DFT results

## AlH3 (R-3c), (11-20) surface, 11.2 Å film
PBE0@PBE results
calculated minimum direct band gap: 3.888 eV
experiment: bulk AlH3 (R-3c): optical gap = 3.72 eV (powder, UV-vis diffuse reflectance absorption edge)

## (010) Al4As3Sb surface (Cm, #8), thickness t = 6.2 Å
PBEsol results
remark: doubtful: the gap is so narrow that the bands may be crossed or inverted
calculated minimum direct band gap: 0.143 eV

## BiSbS3 (Cm)
LDA results
calculated minimum direct band gap: 0.472 eV

## monoclinic AlNbO4
HSE06 results
calculated minimum direct band gap: 5.312 eV

## LuNiP (F-43m, #216)
LDA results
calculated minimum direct band gap: 1.178 eV

## (010) Mg2STe surface (Cm, #8), thickness t = 10.8 Å
HSE06 results
calculated minimum direct band gap: 3.117 eV

## (11-20) CuPt-ordered InGaP2 surface, thickness t = 6.0 Å
PBEsol+D3(BJ) results
calculated minimum direct band gap: 0.659 eV
experiment: bulk Ga0.5In0.5P (CuPt-ordered, R3m): band gap = 1.85 eV (298 K, ordered alloy, smallest gap observed)

## (010) Ge4SSeTe2 surface (Cm, #8), thickness t = 4.0 Å
HSE06@PBE results
calculated minimum direct band gap: 1.292 eV

## LaSO (Cmce, #64)
HSE06+D3(BJ) results
calculated minimum direct band gap: 3.176 eV

## (100) AgCuS surface (Cmcm, #63), thickness t = 7.8 Å
HSE06 results
calculated minimum direct band gap: 2.636 eV
experiment: bulk AgCuS (room-temperature orthorhombic (beta), Cmc21): band gap = 1.25 eV (powder, 300 K, diffuse reflectance)

## InSbSeTe2 (R3m), sheet, 1 layer
PBE+D3(BJ) results
calculated minimum direct band gap: 0.639 eV

## (11-20) CsRbI2 surface (R-3m, #166), thickness t = 13.5 Å
HSE06@PBE results
calculated minimum direct band gap: 4.263 eV

## altaite (PbTe), (001) surface plane, thickness t = 12.9 Å
HSE06 results
calculated minimum direct band gap: 1.498 eV
experiment: bulk PbTe (rocksalt, Fm-3m): smallest direct gap = 0.32 eV (300 K, direct)

## In3PAsSb, (100) slab, ~9 Å thick ({100} of the parent tetragonal lattice), outermost As replaced by Bi
HSE06@PBE results
calculated minimum direct band gap: 0.714 eV

## (110) CsCl-type CsI surface, thickness t = 15.9 Å
LDA results
calculated minimum direct band gap: 3.332 eV
experiment: bulk CsI (Pm-3m): band gap = 6.4 eV

## Sr2HfSnO6 (I4/m), (100) surface, 8.7 Å film
HSE06 results
calculated minimum direct band gap: 3.970 eV

## (100) Al2SeS surface (Pmn21, #31), thickness t = 5.6 Å
HSE06@PBE results
calculated minimum direct band gap: 1.772 eV

## gamma-GaSe (R3m), sheet, 2 layers
revPBE+D3(BJ) results
calculated minimum direct band gap: 1.621 eV
experiment: GaSe (R3m): band gap = 2.3 eV (film, doped, 3 layers, 77 K, Scanning tunnelling spectroscopy)

## GeBiSbTe4 (C2/m, #12), two-dimensional crystal, 2L
HSE06 results
calculated minimum direct band gap: 0.866 eV
experiment: bulk GeBiSbTe4 (trigonal, R-3m): band gap = 0.2 eV

## (11-20) Cd2ZnSTe2 surface (P3m1, #156), thickness t = 4.3 Å
PBEsol results
calculated minimum direct band gap: 2.109 eV

## (110) rocksalt BaS surface (Fm-3m, #225), thickness t = 15.7 Å
HSE06 results
calculated minimum direct band gap: 2.596 eV
experiment: bulk BaS (NaCl type, Fm-3m): smallest direct gap = 3.94 eV (single crystal, 2 K, direct gap at X point)

## (11-20) hexagonal Li3P surface, thickness t = 8.5 Å
HSE06@PBE results
calculated minimum direct band gap: 1.585 eV

## rutile SnO2 (P42/mnm), (001) surface, 8.0 Å film
PBE0@PBE results
calculated minimum direct band gap: 2.893 eV
experiment: bulk SnO2 (P42/mnm): band gap = 3.5 eV (approximate)

## InGa2AlS6 (Cm), sheet, 1 layer
HSE06@PBE results
calculated minimum direct band gap: 2.034 eV